HISS gives Hf3ZrO2S2 (P3m1) a density of states within about 0.2 eV of the Fermi energy of 0.248 states/eV per atom.
rev-vdW-DF2 gives AgAlSTe (I212121) a heat of formation of -0.62 eV atom⁻¹.
GAM predicts that PdCuZn2 intermetallic (No. 225) (in the unit cell of PdCuAl2) has a density of states within about 0.2 eV of the Fermi energy of 0.315 states/eV per atom, an average Fermi velocity of 11.16 10⁵ m/s, a polarization-averaged intraband plasma energy of 8.765 eV and an orientation-averaged ρλ product of 7.347 10⁻¹⁶ Ω m².
HSE gives MoO3 (molybdenum(VI) oxide) (No. 173) a calculated lowest direct bandgap of 3.910 eV. In experiments on MoO3 (orthorhombic alpha-MoO3, Pnma), the smallest direct gap is 3.2 eV (nanostructure, diffuse reflectance spectroscopy).
HSE predicts that Li3SbS4 (lithium thioantimonate) (No. 215) (remark: without LO-TO splitting) has an ω_max(Γ) of 392 1/cm.
GGA-PBEsol predicts that B2 CoZr (Pm-3m) (remark: not the ground state; without LO-TO splitting) has an ω_max(Γ) of 184 1/cm.
rev-vdW-DF2 gives tantalum titanium carbide (Ta2TiC3) (No. 71) an atomic volume of 10.8 Å3/atom.
WC gives TiMoSi4C6 (No. 25) (remark: doubtful: it includes the strain energy of another functional's geometry) a heat of formation of -0.03 eV atom⁻¹.
r²SCAN gives MgAgZn2 intermetallic (No. 119) a Debye temperature from elastic wave velocities of 222.1 K.
HSE predicts that Mo4Ir3Pt (Cmm2) has an atomic volume of 14.6 Å3/atom.
HSE gives BiSb3Nb4O16 (P1) (remark: doubtful: the cell isn't fully relaxed) an atomic volume of 14.1 Å3/atom.
LDA predicts that zinc germanide (Zn2Ge) (No. 225) has a density of states within about 0.2 eV of the Fermi energy of 0.204 states/eV per atom, an average Fermi velocity of 10.49 10⁵ m/s, a VRH shear modulus G of 14.86 GPa, an aggregate Young's modulus Y (VRH) of 41.98 GPa, an elastic modulus C11 of 92.20 GPa and an elastic modulus C12 of 73.63 GPa.
HSE gives B2PSb (R3m) a calculated lowest direct bandgap of 2.242 eV.
PET-OMat-S (machine-learned potential) predicts that gallium aluminum antimonide (Ga2AlSb3) (No. 36) has a heat of formation of -0.14 eV atom⁻¹.
HSE gives AsGa3N4 (No. 160) an atomic volume of 12.4 Å3/atom.
GGA-PBEsol predicts that InGa3N2As2 (P3m1) has an elastic modulus C44 of 26.23 GPa, a Voigt-Reuss-Hill Poisson ratio ν_VRH of 0.337, a Vickers hardness H_V from an empirical formula of 4.784 GPa, a longitudinal sound speed in the polycrystalline material of 4.668 km/s, a speed of sound (shear waves, polycrystal) of 2.313 km/s and a Debye temperature from elastic wave velocities of 297.2 K.
GGA-PBEsol gives GePb2Te3 (No. 164) (at 4 GPa) an atomic volume of 28.6 Å3/atom.
HSE gives Zr3Nb3Ir2 (R32) (on the lattice of Ti3Nb3Ir2) a density of states within about 0.2 eV of the Fermi energy of 0.531 states/eV per atom.
GGA-PBEsol predicts that In3GaTeSe3 (No. 6) (remark: doubtful: it relaxed to a cell whose proportions differ from the given one's by over 8%) has a heat of formation of -0.39 eV atom⁻¹.
PET-OMat-S (machine-learned potential) predicts that HfZr2Cu (P4/mmm) (+1.6% biaxial strain in the (001) plane) has a strain energy per atom of 4.541 meV per atom and a mean in-plane stress σ_∥ (positive = tensile) of 2.247 GPa.
GGA-PBEsol gives gallium yttrium nitride (Ga2Y3N5) (No. 160) (remark: doubtful) a static dielectric constant κ of 14.1.
PBEsol+DMFT predicts that HfTaTi2N4 (Pmmm) has a maximum PM-phase persistent d-shell moment of 0.140 Bohr magnetons, a largest instantaneous d-shell magnetic moment of 1.462 Bohr magnetons and a quasiparticle mass enhancement of 1.170.
GGA-PBEsol gives NbNi2 (Immm) a density of states within about 0.2 eV of the Fermi energy of 0.722 states/eV per atom, an average Fermi velocity of 3.873 10⁵ m/s, a VRH shear modulus G of 67.63 GPa, an aggregate Young's modulus Y (VRH) of 183.8 GPa, a Voigt-Reuss-Hill Poisson ratio ν_VRH of 0.359 and a longitudinal sound speed in the polycrystalline material of 5.777 km/s.
PET-OMat-S (machine-learned potential) gives TaMoVCrC2 (No. 99) (remark: without LO-TO splitting) an ω_max(Γ) of 653 1/cm.